{"formula": "orthorhombic SrRuO3", "sg": "Imma", "xc": "optB88-vdW", "density of states within about 0.4 eV of the Fermi level [states/eV per atom]": 0.591, "spin polarisation near the Fermi level [%]": -12.69, "largest spin moment on one atom [μB]": 1.073, "expt.": "SrRuO3 (Pnma): ordered moment 1.4 μB (for Ru, neutron powder diffraction)"}
{"formula": "trigonal ZrNb2CN2", "sg": "P-3m1", "xc": "r²SCAN", "volume [Å³ per atom]": 11}
{"formula": "monoclinic LaScH2I4", "sg": "C2/m", "xc": "HSE06+D3", "volume [Å³ per atom]": 27}
{"formula": "InGa2AlS6", "sg": "C2/c", "case": "(001) surface, 12.4 Å film", "xc": "SCAN+rVV10", "theoretical band gap [eV]": 1.9}
{"formula": "Mn6GeGa", "sg": "Amm2", "xc": "LDA", "density of states within about 0.4 eV of the Fermi level [states/eV per atom]": 1.357, "spin polarisation near the Fermi level [%]": 32.74, "largest spin moment on one atom [μB]": 1.501}
{"formula": "(100)-oriented monoclinic Ba2Mg6In surface", "sg": "C2/m", "case": "slab thickness = 10.6 Å", "xc": "PBEsol", "work function [eV]": 2.8}
{"formula": "tetragonal Au8Al", "sg": "I4/mmm", "xc": "r2SCAN+SOC", "volume [Å³ per atom]": 17}
{"formula": "monoclinic Ti3Sn12S15P2Se13", "sg": "Cm", "case": "distant dopant pair", "xc": "rVV10", "remark": "doubtful", "interaction energy of the pair (negative for attraction) [eV]": -0.023}
{"formula": "(010)-oriented orthorhombic Zr2ZnSi surface", "sg": "Amm2", "case": "slab thickness = 5.7 Å", "xc": "HSE06", "density of states within about 0.2 eV of the Fermi level [states/eV per atom]": 0.684}
{"formula": "orthorhombic Co2WSi2", "sg": "Fmmm", "xc": "HSE06", "volume [Å³ per atom]": 12}
{"formula": "(11-20)-oriented trigonal RhCo3Ni2 surface", "sg": "P3m1", "case": "slab thickness = 7.6 Å", "xc": "HSE06", "remark": "doubtful: the run may have ended in a false, metastable or unconverged electronic or spin state", "work function [eV]": 4.3}
{"formula": "rhombohedral NiCu4Al2", "sg": "R3m", "xc": "MACE-MPA-0 (machine-learned potential)", "volume [Å³ per atom]": 13}